Li2MgSi in P-43m, (111) surface | r²SCAN | surface energy 0.68 J/m²
SrLaTe2 in P-3m1 | the RPA on formation and cohesion (on r2SCAN's orbitals) | formation energy by the RPA -1.83 eV per atom
Ca2MnF6 in P-3m1 | HSE06 | volume 12.9 Å³ per atom
Ti3O2 in R-3c | the RPA on formation and cohesion (on r2SCAN's orbitals) (remark: from hcp Ti) | formation energy by the RPA -2.18 eV per atom
δ-Ni2Al3, (11-20) surface plane, NM calculation | r²SCAN | work function 4.80 eV
MnPt2Se6 in P-31m | r²SCAN | volume 23.3 Å³ per atom
VB2O4 in C2/c, start: r²SCAN | spin-polarised G0W0@r2SCAN (with r2SCAN+U's spin-orbit coupling added) | band gap by G0W0 from r2SCAN with spin-orbit coupling 4.61 eV | splitting of the conduction edge between the spins by G0W0 from r2SCAN with spin-orbit coupling 0.00 eV | margin from the conduction edge up to the lowest empty d level by G0W0 from r2SCAN with spin-orbit coupling 0.00 eV
Fe2BeSi in Fm-3m, NM calculation | r²SCAN | volume 9.5 Å³ per atom
ScHf4NbSi4 in P4/m | r²SCAN | calculated band gap 0.00 eV
Sc5Si3 in P63/mcm | r²SCAN | net moment 0.00 μB per atom
Fe2CoAl2B2 in Cmmm | the RPA on the volume (on r2SCAN's orbitals) | volume by the RPA 10.05 Å³ per atom
monoclinic LiYO2 in P21/c | HSE06 | calculated least direct gap 5.79 eV | calculated band gap with spin-orbit coupling 5.79 eV | density 4.11 g/cm³ | energy above competing phases 11 meV/atom [observed: LiYO2 (phase not stated): density = 4.12 g/cm³]
Sc4In2O9 in P-3c1 | HSE06 | calculated band gap 5.43 eV
RbNiH3 in P63/mmc | r²SCAN | volume 13.8 Å³ per atom
Ca2Ru2O7 in Fd-3m | r²SCAN | volume 12.1 Å³ per atom
CuCdAlTe3 in I-42d | r²SCAN | energy of formation -0.46 eV per atom
RbGe3As3 in Pnma, (001) surface plane | r²SCAN | surface energy 0.27 J/m²
sulvanite-type Cu3VTe4, (111) surface plane | r2SCAN+rVV10 (remark: may be polar) | surface energy 0.69 J/m²
Zr4IrGa in P4/mcc | r²SCAN | mass that the first step takes up as H2 0.16 %
CsDyO2 in P63/mmc | HSE06 (remark: 4f levels left out) | calculated least direct gap 4.46 eV | calculated band gap with spin-orbit coupling 4.18 eV
orthorhombic PtSi in Pnma, compare: elements | LDA | volume in LDA 14.65 Å³ per atom | formation energy in LDA -0.741 eV per atom [observed: volume = 14.79 Å³/atom (diffraction), formation enthalpy = -120 kJ/mol (298.15 K)]
ordered Hg0.5Cd0.5Se0.5S0.5 in R3m | r2SCAN+rVV10 | net moment 0.00 μB per atom
Li2PtH6 in Fm-3m | r²SCAN | density 4.77 g/cm³ | energy above competing phases -44 meV/atom | cohesive energy 2.96 eV/atom
Zn5TeSe4 in I-4m2 | r2SCAN+rVV10 | bulk modulus 64 GPa
Ag3(SeO4)F in P-43m | AFQMC on the volume (with the RPA's size correction) | bulk modulus by AFQMC 69.7 GPa | volume by AFQMC 14.81 Å³ per atom | correction by AFQMC to the volume 0.4 %
Ti4PdZn in P4/mmm | r²SCAN | shear modulus 58.9 GPa | Young's modulus 154 GPa
AgAlSnTe4 in I-4 | r²SCAN | bulk modulus 27 GPa
Sr2Sn3O8 in P63mc | the RPA on formation and cohesion (on r2SCAN's orbitals) | cohesive energy by the RPA 4.79 eV per atom
Na10O3Cl4 in I4/mmm | r²SCAN | volume 18.6 Å³ per atom
ordered LiTe0.5S1.5 in P21/c | r²SCAN | density 3.19 g/cm³ | energy above competing phases -42 meV/atom | cohesive energy 3.18 eV/atom
LuB2C in Pbam | r²SCAN | net moment 0.00 μB per atom
V2O3(SO4)2 in C2/c | r2SCAN+rVV10 | shear modulus 29 GPa | Young's modulus 71 GPa